Simulation summary

Compound, Symmetry, Case, lab value, Functional, Volume [Å^3/atom]
Cl6Cs2LiSc, "R-3m, no. 166", -, volume = 27.66 Å³/atom (diffraction), DFT-PBE, 29.3
FeMnPdPt, "P4mm, no. 99", -, -, MACE-MPA-0 (machine-learned potential), 14.7
PtSeTe, "P3m1, no. 156", at 2 GPa, -, PBE+D3(BJ), 21.1
Cu3Au-type Cu3Pd, -, -, volume = 12.56 Å³/atom (diffraction), CHGNet 0.3.0 (machine-learned potential), 12.8
Al2As3In4P3, "Pmm2, no. 25", -1% biaxial strain in the (001) plane, -, PET-OMat-S (machine-learned potential), 25.6
FeAl, Pm-3m, -, volume = 12.32 Å³/atom (diffraction), DFT-PBE, 11.9
AgCu2Sn, F-43m, -, -, PET-OMAD-S (machine-learned potential), 15.5
N3W2Zr, "P-3m1, no. 164", -, -, DFT-PBEsol, 10.5
alpha-Al, -, -, volume = 16.41 Å³/atom (diffraction), PET-OMAD-S (machine-learned potential), 16.2
normal spinel Al2NiO4, -, -0.75% uniaxial strain along [110], -, PET-OMat-S (machine-learned potential), 9.7
C5Ta4, "I4/m, no. 87", -, -, SevenNet-l3i5 (machine-learned potential), 12.2
Co3GaGd3, "Cmcm, no. 63", -, -, PBE+U, 19.5
CdGaInSe4, "P222, no. 16", -, -, DFT-PBEsol, 26.8
SnSi3, R3m, -, -, DFT (LDA), 23.1
Co3NiSi8, "Cmmm, no. 65", at 5 GPa, -, DFT-PBEsol, 12.3
Hg2MgSeTe2, "P3m1, no. 156", -, -, DFT-r2SCAN, 32.8
O6RbScTa2, "I-42m, no. 121", -, -, DFT-PBEsol, 12.2
Au2LiNa, "P4/mmm, no. 123", at 2 GPa, -, DFT-PBEsol, 16.2
MoS4W, "Cm, no. 8", -, -, GFN1-xTB (tight binding), 17.2
HfRu8Sc3, "R3m, no. 160", -, -, DFT (LDA), 15.5
Fe2Ni2Pd3Pt, "Pmm2, no. 25", +1.6% biaxial strain in the (001) plane, -, SevenNet-l3i5 (machine-learned potential), 13.8
NbNi2Sc, "Pm, no. 6", +1.5% uniaxial strain along [001], -, DFT-PBE, 15.4
HfN2Zr, "P4/mmm, no. 123", +2.4% biaxial strain in the (001) plane, -, DFT-PBEsol, 12.0
α-GaN, -, -, volume = 11.52 Å³/atom (diffraction), SevenNet-l3i5+D3(BJ) (machine-learned potential), 11.5